Computed values

tin dioxide (SnO₂) in P3₂21, #154, (0001)-oriented surface, 6.4 Å film | HSE06@PBE | computed lowest direct bandgap 2.952 eV; vs experiment: bulk SnO2 (P42/mnm): band gap 3.6 eV (300 K, optical)
WMoSi4 in Cmmm, neutral Si vacancy (next to 3 Mo, 5 Si and 2 W), 48-atom cell | LDA | average outward movement of the atoms coordinating the defect site -0.036 Å | maximum displacement of a host atom from its unrelaxed position 0.138 Å
(112̄0) AlB2-type lutetium disilicide surface, 8.2 Å film | GGA-PBE | nearest-neighbor distance averaged over all atoms 2.539 Å | separation of the film's two opposite outermost atomic planes 6.263 Å | shortest interatomic distance 2.322 Å
wurtzite AlN in P63mc, neutral H interstitial, 48-atom cell, Al-rich | r²SCAN | formation enthalpy 2.98 eV
ZrGeSi₂N₄O₂ in P1, #1 | MACE-MPA-0 (machine-learned potential) | bulk modulus B 86 GPa
Sr2LaIn in Fm-3m | RPBE (remark: doubtful: the cell and its end members may not have kept one structure) | ΔH_mix relative to Sr₃In (Fm3̄m) and La₃In (Fm3̄m) 165.6 meV/atom
(001) Ta₄InTe₄Se₄ surface in F4̄3m, #216, 5.6 Å film | r²SCAN | surface energy γ 0.32 J/m²
VCrP2Se8 in C2, sheet, 2 layers | r2SCAN+rVV10 | CBM depth below vacuum 5.24 eV
rock-salt TaC in Fm-3m | GGA-PBE | V/N 11.2 Å3/atom; vs experiment: volume 11.04 Å³/atom (diffraction)
Ge4S3Se5 in C2, (100) surface, 15.3 Å film | PBE0@PBE | computed lowest direct bandgap 2.988 eV
LiRhAl₂ in Fm3̄m, #225, neutral Al-site vacancy, 32-atom cell, from the pure elements | r²SCAN | formation enthalpy 2.15 eV
Ti₂CN in R3̄m, #166, N-site P, 25% P | r²SCAN | lattice parameter along the a axis 3.101 Å | lattice constant c 15.23 Å | ⟨dNN⟩ (dopant site, 6-fold coordination) 2.303 Å | relative change in mean atomic volume 7.401 %
(112̄0) In₂NAs surface in P3m1, #156, 7.9 Å film | GGA-PBE | nearest-neighbor distance averaged over all atoms 2.263 Å | separation of the film's two opposite outermost atomic planes 7.244 Å | shortest interatomic distance 2.095 Å
BiSbSeTe₂ in P1, #1, neutral Te self-interstitial, 30-atom cell | PBE+D3(BJ) | maximum displacement of a host atom from its unrelaxed position 1.677 Å
argutite (germanium dioxide) | PBEsol0 | computed widest gap in the density of states around EF 4.403 eV | computed E_LUMO − E_HOMO 4.403 eV; vs experiment: band gap 4.68 eV (rutile)
(112̄0) α-germanium telluride surface, 8.4 Å film | r²SCAN | computed VBM–CBM gap 0.84 eV; vs experiment: bulk GeTe (R3m): optical gap 0.8 eV (crystalline, approximate absorption edge, probably Burstein-shifted above the true gap)
rubidium nickel chloride (RbNiCl₃) in P6₃/mmc, #194, neutral Ni self-interstitial, 30-atom cell | GGA-PBEsol | computed widest gap in the density of states around EF 0.226 eV | computed E_LUMO − E_HOMO 0.016 eV
Zr₂TaNbN₄ in Pmm2, #25, Nb-site Ti, 1 in 4 | r²SCAN | lattice parameter along the a axis 3.066 Å | cell length b 5.504 Å | lattice constant c 5.329 Å | ⟨dNN⟩ (dopant site, 6-fold coordination) 2.204 Å | relative change in mean atomic volume -0.507 %
CdIn₂Se₃S in P1, #1 | GGA-PBEsol | hole effective mass (harmonic mean over directions) 0.256 m0 | ΔH_mix relative to CdIn₂Se₄ (I4̄) and CdIn₂S₄ (I4̄) 1.612 meV/atom
ScAlO3 in R-3, neutral Al vacancy, 40-atom cell, from the pure elements | MACE-MPA-0 (machine-learned potential) | formation enthalpy 11.34 eV
InAlO3 in R3c, (11-20) surface, 7.7 Å film | revPBE+D3(BJ) | E_vac − E_VBM 6.33 eV
Mg₂Ag₄SiGeTe₈ in C2, #5 | GGA-PBE | hole effective mass (harmonic mean over directions) 0.178 m0
HfZr₂N₃ in P3̄m1, #164, Hf-site Nb, 1 in 4 | GGA-PBE | lattice parameter along the a axis 3.229 Å | lattice constant c 7.912 Å | ⟨dNN⟩ (dopant site, 6-fold coordination) 2.285 Å | relative change in mean atomic volume -0.646 %
Ba₂SnPbHf₄O₁₂ in Pmm2, #25 | MACE-MPA-0 (machine-learned potential) | V/N 14.8 Å3/atom